Calculated properties

r2SCAN+rVV10 run on FeAlSb (space group P3m1, no. 156) (remark: the magnetic order is undecided) finished: net moment = 0.8 μB/atom
r2SCAN+U+rVV10 run on BiNi3O6 (space group Pc) (remark: the magnetic order is undecided) finished: largest atomic moment = 1.70 μB, magnetisation = 0.11 T, size of the spin polarisation at Fermi level = 100 %, lead of parallel spins over the best other order = -6 meV per magnetic atom
r2SCAN+rVV10 run on SiAs₂S₅ (space group P2₁/c, no. 14) finished: density = 2.92 g/cm³, cohesive energy = 3.66 eV/atom
r²SCAN run on (331) Co₃Rh surface (space group Fm3̄m, no. 225) finished: surface energy = 2.5 J/m2
r2SCAN+rVV10 run on Sr₂Sc₂O₅ (space group P2₁/c, no. 14) finished: volume = 14 Å³/atom
r²SCAN run on ordered In₀.₄Ga₀.₆N (space group Cmc2₁, no. 36) finished: computed band gap = 1.2 eV; vs observed: In0.4Ga0.6N (alloy, P63mc): band gap = 2.05 eV (film, optical transmission)
r²SCAN run on ErMn₂ (space group P6₃/mmc, no. 194) (remark: 4f moments left out) finished: net moment = 0.0 μB/atom; vs observed: saturation moment per atom = 2.62 μB (C14 (MgZn2 type))
r²SCAN run on Ti₅MoAl₂ (space group I4/mmm, no. 139) finished: bulk modulus = 130 GPa
r²SCAN run on Ba₂La₂NiAs₄ (space group P2₁/c, no. 14) (remark: the magnetic order is undecided) finished: largest atomic moment = 0.23 μB, magnetisation = 0.01 T, size of the spin polarisation at Fermi level = 27 %, lead of parallel spins over the best other order = 0.0 meV per magnetic atom
r2SCAN+U run on Cr2(OH)3Cl3 (space group Cm) finished: shear modulus = 11 GPa, Young's modulus = 30 GPa
r²SCAN run on Zr3Cu5 (space group P21) finished: energy of formation = -0.1 eV/atom
r2SCAN+rVV10 run on CuTi₂SbO₆ (space group Cm, no. 8) finished: computed band gap = 1.2 eV
HSE run on AlRuO₄ (space group P2₁/c, no. 14) finished: computed least direct gap = 1.84 eV
r²SCAN run on Nb₂NiAl₃ (space group P6₃/mmc, no. 194) finished: density = 6.09 g/cm³, energy above competing phases = -85 meV/atom, cohesive energy = 5.29 eV/atom, states at Fermi level = 0.27 per eV per atom
PBEsol+DMFT at 600 K with a fixed double counting, paramagnetic run on Y5Fe4CoB5 (space group P4/n), double counting: fixed, bands: pbesol, kelvin: 600 finished: paramagnet's gap by DMFT = 0.0 eV, mass enhancement by DMFT = 1.51, electronic heat capacity coefficient γ by DMFT, per formula unit = 62.5 mJ/(mol K²), paramagnet's largest lasting local moment along one axis by DMFT = 0.68 μB, largest instantaneous local moment along one axis by DMFT = 1.86 μB
r²SCAN run on L12 Ni₃Pd finished: largest atomic moment = 0.88 μB, magnetisation = 0.67 T, size of the spin polarisation at Fermi level = 78 %, lead of parallel spins over the best other order = 88.7 meV per magnetic atom; vs observed: Ni0.75Pd0.25 (alloy, Fm-3m): saturation moment per atom = 0.59 μB
r²SCAN run on Cu₂In₂O₅ (space group Pna2₁, no. 33) finished: shear modulus = 58 GPa, Young's modulus = 154 GPa
r²SCAN run on CuPd₂F₆ (space group P2₁/c, no. 14) finished: largest atomic moment = 1.34 μB, lead of parallel spins over the best other order = -72 meV per magnetic atom
r²SCAN run on ScHfPt6 (space group R-3m) finished: shear modulus = 108 GPa, Young's modulus = 280 GPa
r²SCAN run on Ba₂PtSiO₆ (space group P2₁2₁2₁, no. 19) finished: energy of formation = -2.5 eV/atom
r2SCAN+U run on ZnWO₃ (space group Fddd, no. 70) finished: lead of parallel spins over the best other order = -224 meV per magnetic atom
r2SCAN+U+rVV10 run on MnFe₄In₅O₁₅ (space group Cmcm, no. 63) (remark: the magnetic order is undecided) finished: net moment = 0.2 μB/atom
r²SCAN run on Cs₂SiAs₂ (space group Ibam, no. 72) finished: shear modulus = 7 GPa, Young's modulus = 20 GPa
r2SCAN, Reuss's bound at 300 K run on La2Er2Mg2InAl (space group P-4m2) finished: Reuss bulk modulus at 300 K by r2SCAN = 47.9 GPa
r²SCAN run on Na2BeO2 (space group I-42d), (213) surface (remark: may be polar) finished: surface energy = 0.3 J/m2
r²SCAN run on (101) BeB₂N₂ surface (space group Pnnm, no. 58) finished: ionization energy = 4.0 eV
DD-r2SCANH with spin-orbit coupling run on SrZr(BO3)2 (space group P-31c) finished: excess of the least direct gap over the band gap by DD-r2SCANH = 0.00 eV
r²SCAN run on TiNi (space group P31m, no. 157) finished: volume = 13 Å³/atom; vs observed: TiNi (P21/m): volume = 13.69 Å³/atom (diffraction)
r2SCAN+D4 run on As2Se3 (space group P21/m), (100) surface finished: surface energy = 0.2 J/m2
r2SCAN+U run on MnVO₃ (space group Cmcm, no. 63) finished: largest atomic moment = 4.01 μB, magnetisation = 0.94 T, lead of parallel spins over the best other order = 4 meV per magnetic atom
r2SCAN+rVV10 run on FeGa2S5 (space group Pnma) finished: density = 3.66 g/cm³, energy above competing phases = 132 meV/atom, cohesive energy = 3.89 eV/atom
diffusion Monte Carlo on cohesion (with LDA's fixed nodes) run on NaAl(CO₃)₂ (space group R3̄, no. 148) finished: cohesive energy by diffusion Monte Carlo = 5.76 eV per atom